| formula | symmetry | measured | functional | remark | result |
|---|---|---|---|---|---|
| C15 Laves phase Ir2Ce | - | - | r2SCAN meta-GGA | - | m_spin(Ce) 0.36 μ_B |
| beryllium hexaaluminate | P2_1/c, #14 | BeAl6O10 (phase not stated): formation enthalpy = -1344.9 kcal/mol, or -3.4306 eV/atom (298 K) | optB88-vdW | - | enthalpy of formation -3.31 eV/atom |
| SnZrS3 | Pnma, #62 | band gap = 1.16 eV (powder, optical measurement) | vdW-DF3-opt2 | - | theoretical band gap 0.87 eV |
| vanadium trichloride | R-3, #148 | - | vdW-DF-cx | - | net spin moment 0.50 μB per atom |
| cubic Laves phase cerium dialuminide | - | - | r2SCAN+D4 | - | net spin moment 0.36 μB per atom |
| YbNaP2S6 | P-1, #2 | - | MS2 | - | theoretical direct band gap 0.08 eV |
| Be3Al2Si6O18 beryl | - | C33 = 283.4 GPa (hexagonal, single crystal, 298 K), C44 = 65.3 GPa (beryl, single crystal, 298 K), C66 = 91 GPa (beryl, single crystal, adiabatic) | revPBE | - | elastic stiffness coefficient c33 257 GPa; elastic stiffness coefficient c44 59.3 GPa; elastic stiffness coefficient c66 80.9 GPa |
| tetragonal gadolinium dicarbide | - | - | HSEsol | in its own antiferromagnetic order | net spin moment 0.00 μB per atom |
| rock-salt RbI | Fm-3m | static permittivity = 5 (NaCl type) | PBE+D3 | - | ε(0) 5.1 |
| barium manganese arsenide | I4/mmm, #139 | - | HSEsol | in its own antiferromagnetic order | net spin moment 0.00 μB per atom |
| SeCl4 | C2/c | volume = 27.18 Å³/atom (diffraction) | vdW-DF2 | - | atomic volume 28.8 Å³ per atom |
| Ti5Ge3 | P63/mcm | volume = 16.06 Å³/atom (diffraction) | r2SCAN meta-GGA | - | atomic volume 16.0 Å³ per atom |